Calculated properties

When CrFeAl₂Ge₂ (P-4m2) is calculated with DFT (PBEsol), the a is 3.891 Å, the unit-cell parameter c is 5.747 Å, the mass per unit volume is 5.860 g/cm³, the mean NN distance is 2.501 Å, the shortest Al–neighbor distance in the first coordination shell is 2.531 Å and the first-shell Al bond distance (max.) is 2.754 Å.
When HfMoTiN3 (Imm2) (+1% biaxial strain in the (001) plane) is calculated with DFT (PBE), the theoretical band gap is 0.00 eV.
We ran PBE0 on YScO3 (P3m1) and found that its theoretical minimum direct band gap is 6.550 eV.
In experiments on ZnSiO3 (high-pressure P21/c clinopyroxene), the bulk modulus is 68 GPa (high-pressure phase, K0 referred to zero pressure). When ZnSiO3 (R32) is calculated with MACE-MPA-0 (machine-learned potential), the bulk modulus K is 205 GPa.
When PtCu₅ (P-3m1) is calculated with r2SCAN meta-GGA, the D(E) averaged from about 0.2 eV below to about 0.2 eV above E_F is 0.311 states/eV per atom.
When LiHTaNbO₆ (R3) is calculated with revTPSS, the theoretical minimum direct band gap is 3.786 eV.
We ran DFT (PBEsol) on HfNbTi2O8 (Cmm2) and found that its first-shell O bond distance (max.) is 2.068 Å.
When Ti2CNb (R-3m) (at 2 GPa) is calculated with LDA (VWN), the D(E) averaged from about 0.2 eV below to about 0.2 eV above E_F is 1.044 states/eV per atom and the average band velocity magnitude at E_F is 2.735 10⁵ m/s.
In experiments on unstrained HgCl (I4/mmm), the volume is 27.35 Å³/atom (diffraction). When calomel (mercury(I) chloride) (biaxially strained by +2% in the (100) plane) is calculated with DFT-LDA, the V/N is 25.1 Å³ per atom.
We ran DFT (PBEsol) on KCoSe₂ (C2/c) (remark: not the ground state) and found that its maximum local spin moment is 0.681 μ_B.
When NaLuAg₈Sb₄ (C2/m) is calculated with PET-OMAD-S (machine-learned potential) (remark: without LO-TO splitting), the ω_max(Γ) is 181 cm-1.
When a freestanding sheet of WMo₂S₆ (ε_biax = +2.4% in plane) is calculated with DFT (PBEsol), the theoretical band gap is 1.33 eV.
We ran PET-OMat-S (machine-learned potential) on ordered BaHf₀.₅Zr₀.₅O₃ (Fm-3m) (biaxially strained by +1% in the (001) plane) and found that its V/N is 15.2 Å³ per atom.
As measured, GaP0.8As0.2 (alloy, F-43m) has a band gap of 2.2 eV (300 K). When ordered GaP₀.₈As₀.₂ (R3m) is calculated with B3LYP, the theoretical band gap is 2.21 eV.
When Co₂SbAsS₂ (P2₁) (biaxially strained by -0.8% in the (001) plane) is calculated with PET-MAD-S 1.6 (machine-learned potential), the V/N is 15.4 Å³ per atom.
We ran PBE+D3(BJ) on In4Se3S (P3m1) and found that its mean NN distance is 2.624 Å, its a is 3.988 Å and its average In-site bond length (4 nearest neighbors) is 2.664 Å.